According to r2SCAN+rVV10, the trigonal Cd<sub>3</sub>S<sub>2</sub>Te(11-20) surface (P3m1) (t<sub>film</sub> = 10.7 Å) has a valence band maximum below the vacuum level of 5.68 eV.
At the DFT-r2SCAN level, the orthorhombic Rh<sub>6</sub>VTi<sub>5</sub>(001) surface (Immm) (t<sub>film</sub> = 12.1 Å) shows a surface energy γ of 2.31 J/m².
At the PET-OMat-S (machine-learned potential) level, orthorhombic RuNbP (Pnma) shows a formation enthalpy of -0.82 eV atom⁻¹.
At the DFT-PBEsol level, tetragonal La<sub>2</sub>MgP<sub>2</sub> (P4/mbm) (remark: without LO-TO splitting) shows an ω<sub>max</sub>(Γ) of 305 cm⁻¹.
According to GAM, the tetragonal Co<sub>5</sub>V<sub>4</sub>(100) surface (I4/mmm) (t<sub>film</sub> = 7.6 Å) (remark: doubtful: it includes the strain energy of another functional's geometry) has a surface energy γ of 3.42 J/m².
At the DFT-HSE06 level, Ba2RaAl3Si3H3 (R3) shows a strong-absorption edge at α = 10 × 10⁴ cm⁻¹ of 1.809 eV, a reflectance at 589 nm of 37.28 %, an optical constant n at 589 nm of 4.031, an optical extinction coefficient at a wavelength of 589 nm of 0.630, an optical constant n at 193 nm of 1.184 and an optical extinction coefficient at a wavelength of 193 nm of 2.084.
At the PBEsol+DMFT level, ScNi4Au (F-43m) shows a long-time d-shell moment in the paramagnet (maximum over sites) of 0.173 μ_B, a highest instantaneous on-site magnetic moment of the d electrons of 1.011 μ_B and a quasiparticle mass enhancement factor m*/m<sub>b</sub> of 1.703.
At the mBEEF level, a neutral Ni-on-Ta antisite in TaNi7 (Fm-3m) (32-atom cell) shows an electronic density of states near the Fermi level (within about 0.4 eV) of 0.853 states/eV per atom, a spin polarization near E<sub>F</sub> of -65.98 %, a cell spin magnetic moment of 14.12 μ_B and a max. atomic spin moment m<sub>s</sub> of 1.036 μ_B.
At the DFT-HSE06 level, the tetragonal CuAu(101) surface (I4<sub>1</sub>/amd) (t<sub>film</sub> = 10.3 Å) shows a workfunction of 4.55 eV.
According to HLE17, Bi<sub>Se</sub> in tetragonal Tl<sub>2</sub>MgSiSe<sub>4</sub> (I-42m) (1 out of 16) has a cell spin magnetic moment of 0.998 μ_B and a max. atomic spin moment m<sub>s</sub> of 0.361 μ_B.
At the DFT-PBEsol level, tetragonal AlAu<sub>5</sub>Mg<sub>4</sub> (P4/mmm) shows a volume of 17.0 A^3/atom.
According to DFT-HSE06, Vac<sub>Al</sub><sup>0</sup> (site 2 of 4) in tetragonal Al<sub>3</sub>P<sub>2</sub>As (P-4m2) (vs. pure elements, 48 atoms/cell) (remark: doubtful: it includes the strain energy of another functional's geometry) has an E<sub>f</sub> of 4.75 eV.
At the HSEsol level, a neutral Sb vacancy in Sc6Sb2P (P-62m) (27-atom cell) (remark: doubtful: the average over energy may be far from the value at the Fermi level itself, and can even change the other way) shows an electronic density of states near the Fermi level (within about 0.4 eV) of 0.722 states/eV per atom.
According to DFT (LDA), Ca<sub>La</sub><sup>0</sup> in tetragonal NiLaCa<sub>2</sub>Ba (P4/mmm) (vs. pure elements, 30 atoms/cell) (remark: doubtful: it includes the strain energy of another functional's geometry) has an E<sub>f</sub> of 0.11 eV.
At the HISS+SOC level, a 2D slab of monoclinic HgPH<sub>3</sub> (P2<sub>1</sub>/m) (2 layers thick) shows a theoretical bandgap energy of 2.49 eV.
At the DFT-HSE06 level, V2WMoSi8 (P2/m) shows an electronic density of states near the Fermi level (within about 0.4 eV) of 0.263 states/eV per atom.
At the DFT-HSE06 level, Cu<sub>Rh</sub><sup>0</sup> in tetragonal CuRh (I4<sub>1</sub>/amd) (supercell of 32 atoms) shows an electronic density of states near the Fermi level (within about 0.4 eV) of 0.630 states/eV per atom.
According to PET-OMat-S (machine-learned potential), Ir substituting for In in β-InSe (P63/mmc) (1 in 16) (remark: doubtful: it includes the strain energy of another functional's geometry) has an energy of substitution of 2.66 eV.
According to MVS, gallium-site aluminum (next to 1 Ga, 1 S and 2 Te) in a sheet of Ga3TeSeS (5.56% Al doping) (remark: doubtful) has a valence band maximum below the vacuum level of 5.93 eV.
At the RS-DDH level, chalcopyrite silver aluminium sulfide shows a theoretical widest DOS gap near the Fermi level E<sub>F</sub> of 3.436 eV and a theoretical ε(lowest unoccupied) − ε(highest occupied) of 3.436 eV. Measurements on it find a band gap of 3.13 eV (single crystal, room-temperature gap).
According to MACE-MPA-0 (machine-learned potential), monoclinic GaOsCo<sub>3</sub> (Cm) has a bulk modulus B of 182 GPa.
At the DFT-HSE06 level, In<sub>Ga</sub> in orthorhombic Ga<sub>4</sub>Zn<sub>3</sub>Mg<sub>2</sub> (Fmmm) (1 out of 16) shows an electronic density of states near the Fermi level (within about 0.4 eV) of 0.312 states/eV per atom.
According to DFT-PBEsol, Al<sub>Sb</sub><sup>0</sup> (next to 4 Al) in rhombohedral Al<sub>7</sub>GaAs<sub>4</sub>Sb<sub>4</sub> (R3) (vs. pure elements, 32 atoms/cell) has an E<sub>f</sub> of 1.70 eV.
According to DFT-PBEsol, Se<sub>P</sub> (4-fold site) in orthorhombic tungsten diphosphide (Cmc2<sub>1</sub>) (1 out of 24) has an electronic density of states near the Fermi level (within about 0.4 eV) of 0.187 states/eV per atom.